DFT results

Within r2SCAN, tetragonal BeAg₂GeTe₄ (space group I-4) is found to have a bulk modulus B_0 of 48 GPa.

Within r2SCAN+rVV10, tetragonal lithium indium fluoride (LiInF₂) (space group I4/mcm) (gap: HSE06, wavelength: 589, thickness: 500) is found to have a calculated Kane energy E_P of the lowest direct interband transition of 7.88 eV.

Within HSE06 with independent particles, PbCm2S4 (space group I-42d) (wavelength: 193) is found to have a HSE06 absorption coefficient at 193 nm of 151.53 per μm, a HSE06 high-frequency dielectric constant in the independent-particle approximation of 8.27 and a V_d (HSE06 bands) of 10.0.

trigonal Ga₅As₅H₅I₂BrCl₂ (space group P3m1) (gap: HSE06, wavelength: 589, thickness: 500) was studied in r2SCAN with spin-orbit coupling, by independent particles and with the shift to HSE06's gap (remark: rough), where its optical absorption coefficient at 589 nm including spin-orbit coupling equals 1.83 per μm.

Within Boltzmann equation in r2SCAN, with Sc's mass set to 115, hexagonal ordered Sc₀.₅In₀.₅N (space group P-6m2) (temperature: 300, mass of: Sc, mass: 115.0) is found to have a relative coherence contribution to the lattice thermal conductivity at 300 K (BTE, r2SCAN, one element's mass changed) of 0.39 %, a relative weight of four-phonon processes in the scattering of heat-conducting phonons at 300 K after changing the mass of one atomic species (r2SCAN Boltzmann transport) of 9.7 %, a phonon mean free path at 50% cumulative lattice thermal conductivity at 300 K (BTE, r2SCAN, one element's mass changed) of 112.7 nm, a κ_L along a at 300 K (BTE, r2SCAN, one element's mass modified) of 27.51 W m-1 K-1, a r2SCAN lattice thermal conductivity κ_lat in the b direction at 300 K from the Boltzmann transport equation with one element's mass altered of 27.51 W m-1 K-1 and a lattice thermal conductivity along the c axis at 300 K (BTE, r2SCAN, one element's mass modified) of 39.04 W m-1 K-1.

Within r2SCAN, monoclinic dichromium pentoxide (space group C2/c) is found to have an E_f of -1.74 eV/atom.

Experiment gives BaIn2Se4 (Fddd) a band gap of 2.62 eV (single crystal, 11 K, optical energy gap). Within HSEsol, BaIn2Se4 (space group Fddd) is found to have a calculated minimum vertical gap between the valence and conduction bands of 2.63 eV, a bandgap calculated with spin–orbit coupling (SOC) of 2.50 eV, a density ρ of 5.27 g/cm3 and an energy above the convex hull of competing phases of -45 meV per atom.

Ta2VO6 (space group P42/mnm) was studied in HSE06, where its calculated minimum vertical gap between the valence and conduction bands equals 1.63 eV, its density ρ equals 8.11 g/cm3 and its energy above the convex hull of competing phases equals -47 meV per atom.

Within r2SCAN+rVV10, rhombohedral potassium sodium copper sulfide (KNaCu₆S₄) (space group R-3m) is found to have a density ρ of 3.67 g/cm3, an energy above the convex hull of competing phases of 58 meV per atom and a cohesive energy (E_coh) of 3.77 eV/atom.

Within r2SCAN, hexagonal rhenium iridium boride (Re₂IrB₆) (space group P-62m) is found to have a volume per atom of 9.1 Å³/atom.

Within r2SCAN+D4 with independent particles and HSE06's gap, rhombohedral GaGeSe (space group R-3m) is found to have a spread of the absorption onset energy E_onset between polarisations of 1.36 eV, a photovoltaic efficiency limit for an absorber thickness of 500 nm of 25.1 %, a high-frequency dielectric constant ε_∞ in the independent-particle approximation of 9.00 and an absorption coefficient at 589 nm of 2.26 per μm.

monoclinic palladium gallium oxide (Pd₃Ga₂O₉) (space group C2/m) was studied in r2SCAN, where its E_f equals -1.01 eV/atom.

Ga2Al7As9 (space group P63cm) was studied in TASK, where its calculated E_g^dir − E_g (TASK) equals 0.00 eV.

rhombohedral ordered Mg₀.₅Zn₀.₅S (space group R3m) was studied in r2SCAN, where its calculated VBM–CBM gap equals 3.02 eV.

A (1 0 0)-oriented surface of orthorhombic sodium indium antimonide (NaInSb₄) (space group F222) was studied in r2SCAN+rVV10, where its surface energy per unit area equals 0.30 J/m².

monoclinic cesium cobalt titanium oxide (Cs₄CoTiO₆) (space group C2/m) (temperature: 300) was studied in r2SCAN+U, where its Γ_4ph/Γ_total of heat-carrying phonons at 300 K (r2SCAN+U, BTE) equals 17.7 % and its phonon mean free path at 50% cumulative lattice thermal conductivity at 300 K (BTE, r2SCAN+U) equals 8.6 nm.

orthorhombic lithium magnesium niobium oxide (LiMgNbO₄) (space group Imma) was studied in r2SCANh, where its electronic part of the relative permittivity (ε_el) equals 3.56, its lowest zone-center optical phonon frequency equals -99 cm-1 and its highest zone-centre vibrational frequency including the LO shift equals 815 cm-1.

Within G₀W₀@r2SCAN, rock-salt thorium mononitride (space group Fm-3m) is found to have a hot-electron lifetime at 2 eV (G0W0) of 8.9 fs, an electron IMFP at 2 eV (G0W0) of 3.8 nm, an electron IMFP at 5 eV (G0W0) of 0.5 nm, a hot-hole lifetime at 2 eV (G0W0) of 13.5 fs and an inelastic mean free path (IMFP) of 2 eV holes from G₀W₀ of 7.1 nm.

HP3-silicon disulfide(3 1 0) surface was studied in r2SCAN+rVV10, where its surface energy per unit area equals 0.83 J/m².

Within r2SCAN, CuZn2Au3Si2Te8 (space group P-4) is found to have a shear modulus of 22 GPa and a Young's modulus E of 59 GPa.

ScSiSe3 (space group R-3) was studied in r2SCAN, where its calculated VBM–CBM gap equals 1.53 eV.

orthorhombic copper palladium oxide (Cu₃PdO₄) (space group Cmmm) (temperature: 300) was studied in HSE06, where its 4ph share of heat-carrying phonon scattering at T = 300 K in HSE06 equals 6 % and its HSE06 BTE mean free path Λ_50 at 50% thermal conductivity accumulation at 300 K equals 143.2 nm.

monoclinic Ga₄ZnTaHfGe (space group P2) was studied in r2SCAN, where its shear modulus equals 89 GPa and its Young's modulus E equals 216 GPa.

full-Heusler Pd₂LiSi (spin-orbit: if heavy) was studied in isotropic Eliashberg theory in r2SCAN, where its superconducting T_c within the isotropic approximation to Eliashberg theory equals 1.0 K.

monoclinic CuTl₂AsO₄ (space group P2₁/c) was studied in r2SCAN+U, where its density ρ equals 6.85 g/cm3 and its energy above the convex hull of competing phases equals 45 meV per atom.

tetragonal bismuth copper oxyselenide (space group P4/nmm) was studied in r2SCAN's bands fitted to HSE06's (with spin-orbit coupling), where its HSE06+SOC band gap of the bands used equals 0.72 eV.

tetragonal Ac₃Sr₂N₃H₄ (space group I4/mmm) was studied in r2SCAN (remark: or more), where its effective electron mass m_n* in the direction of largest mass equals 50 m_0 and its highest hole effective mass in any crystal direction equals 50 m_0.

Measurements on CoCuO2 (R-3m) find a volume of 10.05 Å³/atom (diffraction). delafossite CoCuO₂ (no spin) was studied in r2SCAN+U, where its volume per atom equals 9.8 Å³/atom.

Within r2SCANh, SrC2O2N2 (space group R3c) is found to have a calculated minimum vertical gap between the valence and conduction bands of 5.30 eV, a bandgap calculated with spin–orbit coupling (SOC) of 5.28 eV, a density ρ of 3.34 g/cm3 and an energy above the convex hull of competing phases of -6 meV per atom.

Within r2SCAN, a (0001)-oriented surface of rhombohedral magnesium nitride (Mg₂N) (space group R-3m) is found to have a work function φ of 3.56 eV.

Within HSE06 with spin-orbit coupling, orthorhombic BiCdBaCs₂As (space group Pmc2₁) is found to have an offset of the smallest direct gap above the band gap from the HSE06 hybrid functional with spin-orbit interaction of 0.00 eV.

Within HSE06, kyanite-type Al₂GeO₅ is found to have a volume per atom of 9.7 Å³/atom.